DFT (r2SCAN) predicts that YZrNi2P2 (P63/mmc) has a r2SCAN resistivity of a square wire of width 8 nm at 300 K, including any spin-orbit correction of 56.7 micro-ohm cm, a Drude momentum relaxation time of electrons at 300 K in r2SCAN, with any spin-orbit coupling correction included of 14.5 fs, an electrical resistivity due to phonon scattering at 77 K in the Ziman approximation, using r2SCAN with any correction for spin-orbit interaction of 4.86 micro-ohm cm, an unscreened plasma frequency (r2SCAN, spin-orbit corrected where applicable) of 3.19 eV, a (1/ρ)(dρ/dT) of the phonon-limited resistivity at 300 K in r2SCAN with any SOC correction of 0.371 % per K and a resistivity anisotropy ρ$_{max}$/ρ$_{min}$ (r2SCAN, with any spin-orbit correction) of 1.69. DFT (r2SCAN) predicts that a La$_3$CSb(21$\bar{3}$0) slab (P6$_3$/mmc) has a WF of 2.9 eV. DFT (r2SCAN) gives a SrIn$_2$As$_2$(110) slab (P2/m) an E$_{surf}$ of 0.6 J/m2. r2SCAN+rVV10 gives Na$_2$ZrS$_3$ (C2/m) a volume of 21 Å3/atom. hybrid DFT (HSE06) gives Mg$_3$Nb$_6$O$_{11}$ (P$\bar{3}$m1) a dominant Raman peak frequency from the HSE06 hybrid functional of 393 cm-1, a HSE06 Raman efficiency of the most intense line above 50 cm⁻¹ of 4409.7 10⁻⁹ per cm and steradian, a sum of HSE06 scattering efficiencies of all Raman peaks above 50 cm⁻¹ excluding longitudinal optical phonons of 6909.7 10⁻⁹ per cm and steradian, a fraction of the total integrated Raman intensity in the strongest peak (HSE06) of 64 % and a frequency of the highest optical mode at Γ calculated with the HSE06 hybrid functional, neglecting LO–TO splitting of 725 cm-1. ensemble Monte Carlo (on r2SCAN's valleys corrected by HSE06) gives AgMg$_2$AlTe$_4$ (I$\bar{4}$2m) a transient electron drift velocity averaged over the initial 50 nm at 20 kV/cm of 0.93 10⁷ cm/s and an electron drift velocity at 20 kV/cm of 1.155 10⁷ cm/s. DFT (r2SCAN) gives NaCd (Fd$\bar{3}$m) a ρ of 4.69 g/cm3, a ΔE vs. competing phases of 10 meV per atom, a cohesive energy of the solid of 1.18 eV/atom and a DOS(E$_F$) of 0.40 per eV per atom. DFT-PBEsol predicts that Ti$_3$NbIn$_2$N$_2$ (P3m1) has a ρ of 7.17 g/cm3, a ΔE vs. competing phases of 17 meV per atom and a DOS(E$_F$) of 0.58 per eV per atom. hybrid DFT (HSE06) gives Cu3NbTe2Se2 (Cmm2) a computed band-gap energy of 1.6 eV. hybrid DFT (HSE06) predicts that brownmillerite Ba$_2$In$_2$O$_5$ has a volume of 17 Å3/atom. As measured, it has a volume of 16.97 Å³/atom (diffraction). r2SCAN, averaged at 300 K, over all directions gives Ga$_7$Te$_{10}$ (R32) a ⟨m$_h$*⟩ of 3.45 mₑ. r2SCAN+DMFT at 600 K with a fixed double counting gives ZrCoSi (Pnma) a T$_{vis}$ of a 10 nm metal film from DMFT of 25 %, a band gap in the paramagnetic state (DMFT optics) of 0.0 eV, a DMFT optical conductivity integrated up to 0.5 eV, normalized to the band-structure value of 96 %, a DMFT-calculated linear absorption coefficient for 5000 nm light of 19.6 per μm, a DMFT reflectance at 5000 nm of 79 % and a flat-surface solar absorptivity calculated by DMFT of 46.8 %. DFT (r2SCAN) gives Zr$_2$Pd$_2$Au (Cmcm) a total magnetic moment per atom of 0.0 μB/atom. r2SCANh predicts that AgScSe$_2$ (P3m1) has a volume of 24 Å3/atom. DFT (r2SCAN) gives Hf$_4$TaC$_4$ (I4/m) a bulk modulus of 219 GPa. DFT (r2SCAN) gives ZnGaPS (R3m) a static dielectric constant of 10.